{"compound": "Hg3As2I2", "space_group": "P-1", "system": "keeping the Hg3Sb2I2 lattice", "method": "r2SCAN+D3(BJ)", "average nearest-neighbor distance [Å]": 2.721, "average distance from the As site to its 5 nearest neighbors [Å]": 2.910}
{"compound": "WTi4C5", "space_group": "P-6m2", "method": "DFT-HSE06", "DOS near E_F (about ±0.2 eV) [states/eV per atom]": 0.278}
{"compound": "AgCuGa2Te3S", "space_group": "Cm", "system": "under biaxial strain of +3% in the (001) plane", "method": "DFT-r2SCAN", "remark": "without LO-TO splitting", "highest optical phonon frequency at Γ [cm-1]": 288}
{"compound": "Hf6NiGe2", "space_group": "P-62m", "system": "+1% [0001] uniaxial strain", "method": "MS-PBEl", "mean atomic volume [Å^3/atom]": 18.7}
{"compound": "Cu2SiS3", "space_group": "Cmc2_1", "system": "under biaxial strain of -2% in the (001) plane", "method": "SevenNet-l3i5 (machine-learned potential)", "strain energy [meV/atom]": 6.751, "average in-plane stress (tensile positive) [GPa]": -3.093}
{"compound": "Ga2B4As3Bi3", "space_group": "P3m1", "method": "MACE-MPA-0 (machine-learned potential)", "Voigt–Reuss–Hill shear modulus [GPa]": 35.52, "E_Hill [GPa]": 93.09, "elastic modulus C11 [GPa]": 135.0, "elastic modulus C12 [GPa]": 56.90, "elastic modulus C13 [GPa]": 48.99, "elastic modulus C33 [GPa]": 157.0}
{"compound": "ZrTi2Pt3Si3", "space_group": "P3m1", "system": "under biaxial strain of +1% in the (0001) plane", "method": "DFT-r2SCAN", "strain energy [meV/atom]": 3.433, "average in-plane stress (tensile positive) [GPa]": 3.096}
{"compound": "Ag2Cu3Al2", "space_group": "C2/m", "method": "DFT-r2SCAN", "mean atomic volume [Å^3/atom]": 14.0}
{"compound": "IrPt3Si8", "space_group": "Pm-3m", "method": "r2SCAN+rVV10", "DOS near E_F (about ±0.4 eV) [states/eV per atom]": 0.132}
{"compound": "cubic aluminum nitride", "space_group": "F-43m", "method": "PBEsol+D3(BJ)", "mean atomic volume [Å^3/atom]": 10.4, "observed": "AlN (P63mc): volume 10.43 Å³/atom (diffraction)"}
{"compound": "Ta4NiAl", "space_group": "I422", "method": "r2SCAN+rVV10", "DOS near E_F (about ±0.2 eV) [states/eV per atom]": 0.896}
{"compound": "ordered AgIn0.5Ga0.5S2", "space_group": "I-4", "method": "DFT-PBEsol", "lowest zone-center optical phonon frequency (negative if imaginary) [cm-1]": 33.64}
{"compound": "Ti2W", "space_group": "I4/mmm", "method": "WC", "calculated bandgap energy [eV]": 0.00}
{"compound": "FeAu3", "space_group": "Pmmn", "system": "keeping the TaAu3 lattice", "method": "DFT-r2SCAN", "lowest zone-center optical phonon frequency (negative if imaginary) [cm-1]": 28.26}
{"compound": "HfTiNbN3", "space_group": "I4mm", "system": "at 4.5 GPa", "method": "DFT-HSE06", "DOS near E_F (about ±0.2 eV) [states/eV per atom]": 0.249}
{"compound": "ordered Cd0.2Zn0.8S0.6Te0.4", "space_group": "Imm2", "method": "DFT-HSE06", "unit cell dimension a [Å]": 4.087, "cell length b [Å]": 4.121, "unit cell dimension c [Å]": 28.99, "ρ [g/cc]": 4.934, "average nearest-neighbor distance [Å]": 2.459}